DFT results

Experiment gives CdSe (P63mc) a shear modulus of 15.3 GPa, a Young's modulus of 50 GPa, a Poisson's ratio of 0.38 (polycrystal, 295 K, from pulse-echo speeds of sound), a C11 of 74.1 GPa (hexagonal, single crystal, 298 K), a C12 of 45.2 GPa (hexagonal, point group 6mm, single crystal) and a C13 of 38.9 GPa. We ran revPBE+D3 on cadmoselite (cadmium selenide) and found that its G (polycrystalline average) is 11.7 GPa, its aggregate Young's modulus is 32.5 GPa, its Poisson coefficient ν in the isotropic approximation is 0.393, its elastic tensor component C11 is 66.2 GPa, its elastic tensor component C12 is 45.3 GPa and its elastic tensor component C13 is 38.2 GPa. We ran PBE0 on ZnS2 (Pa-3) and found that its formation energy from the elements is -0.5 eV atom⁻¹.